First-principles data

monoclinic indium gallium thallium antimonide (InGaTlSb₃) [#9]; DFT-r2SCAN; volume: 33.7 Å³/atom
monoclinic Al₃GaPNAs₂ [#8]; DFT-HSE06; volume: 18.5 Å³/atom
orthorhombic francium palladium platinum hydride (Fr₂PdPtH₄) [#38]; PET-MAD-S 1.6 (machine-learned potential); transverse speed of sound in a polycrystal: 1.140 km/s; elastic Debye temperature: 131.5 K
orthorhombic titanium molybdenum germanide (TiMoGe) [#25]; SevenNet-0 (machine-learned potential); shear modulus (Hill average): 39.05 GPa; Young's modulus (Hill average): 108.8 GPa; Poisson's ratio (Hill average): 0.394; longitudinal speed of sound in a polycrystal: 5.400 km/s; transverse speed of sound in a polycrystal: 2.263 km/s; elastic Debye temperature: 304.2 K
half-Heusler NiZrGe [#216], -1.5% biaxial strain in the (001) plane; DFT-r2SCAN; lowest optical phonon at the zone centre (negative if imaginary): 210.2 cm⁻¹; mean lattice thermal conductivity at 300 K: 20.93 W/(m K); lattice thermal conductivity across the c axis at 300 K: 21.30 W/(m K); lattice thermal conductivity along the c axis at 300 K: 20.21 W/(m K); mean lattice thermal conductivity at 300 K with a single isotope of each element: 24.56 W/(m K)
monoclinic ordered AlP₀.₅As₀.₅ [#11]; DFT-r2SCAN; energy of formation: -0.36 eV/atom
Mg2Zn3Te5 [I-4m2], +1.5% uniaxial strain along [110]; DFT (LDA); energy relative to the unstrained cell: 0.671 meV/atom; uniaxial stress, positive in tension: 0.503 GPa
rhombohedral VB₂ (vanadium diboride) [#166], on the lattice of WB2; DFT-PBEsol; lowest optical phonon at the zone centre (negative if imaginary): 244.5 cm⁻¹
rhombohedral lithium calcium phosphide (Li₄CaP₂) [#166]; DFT-PBEsol; hole mass (harmonic mean over directions): 0.405 m_e; shear modulus (Hill average): 40.41 GPa; Young's modulus (Hill average): 94.24 GPa; elastic constant C11: 115.8 GPa; elastic constant C12: 22.28 GPa
tetragonal Sc-Pt-Cu-Zn compound ScPtCuZn [#119], on the lattice of ScPtPdZn; DFT-HSE06 (remark: without LO-TO splitting); top optical phonon: 259 cm-1
monoclinic SnSi₆C [#6]; DFT-r2SCAN (remark: without LO-TO splitting); top optical phonon: 729 cm-1
monoclinic ordered Sc₀.₈Ga₀.₂N [#12]; DFT-HSE06; volume: 10.9 Å³/atom
tetragonal Zr-Ni-Al compound Zr₂NiAl₈ [#123]; EAM (force field); shear modulus (Hill average): 9.74 GPa; Young's modulus (Hill average): 27.68 GPa; elastic constant C11: 66.81 GPa; elastic constant C12: 60.24 GPa; elastic constant C13: 52.68 GPa; elastic constant C33: 64.09 GPa
trigonal Mo₂C (dimolybdenum carbide) [#162]; PET-OMAD-S (machine-learned potential) (remark: without LO-TO splitting); top optical phonon: 683 cm-1
cubic SnS₂ (tin disulfide) [#227], -1.2% uniaxial strain along [001]; CHGNet 0.3.0 (machine-learned potential); lowest optical phonon at the zone centre (negative if imaginary): 57.74 cm⁻¹
cubic Y-Rh-Pd-Zn compound YRhPdZn [#216]; OFR2; computed band gap: 0.00 eV
ilmenite-type zinc metastannate, +3.6% uniaxial strain along [0001], other dimensions held; DFT-PBEsol; computed smallest direct gap: 1.389 eV; vs lab value: unstrained ZnSnO3 (R-3): optical gap = 3.7 eV (at an unstated temperature, by optical absorption)
rhombohedral Y₃Se₂SF₃ [#155]; SevenNet-l3i5 (machine-learned potential); volume: 18.0 Å³/atom
trigonal barium tantalum fluoride (BaTa₂F₆) [#162]; PET-MAD-S 1.6 (machine-learned potential) (remark: doubtful: it relaxed to a cell whose proportions differ from the given one's by over 8%); energy of formation: -2.89 eV/atom
trigonal lanthanum manganese bismuth oxide (LaMnBiO₆) [#149]; PET-OMat-S (machine-learned potential) (remark: not the ground state); lowest optical phonon at the zone centre (negative if imaginary): 109.3 cm⁻¹
rhombohedral tungsten zirconium carbide (WZrC₂) [#166]; vdW-DF3-opt1; density of states within about 0.2 eV of the Fermi level: 0.290 states/eV per atom; mean Fermi velocity: 5.889 10⁵ m/s
rhombohedral ordered In₁.₅Ga₀.₅S₁.₅Se₁.₅ [#146], -2% biaxial strain in the (0001) plane; DFT-PBEsol (remark: without LO-TO splitting); top optical phonon: 296 cm-1
monoclinic zirconium vanadium chromium germanide (Zr₄V₃CrGe₄) [#12]; DFT-r2SCAN; density: 7.135 g/cm³; mean distance to the nearest neighbour: 2.640 Å; lattice constant a: 5.274 Å; lattice constant b: 14.39 Å; lattice constant c: 5.274 Å; β of the conventional cell: 90.38 °
tetragonal hafnium platinum oxide (HfPtO₄) [#109]; DFT-PBEsol; computed band gap: 1.07 eV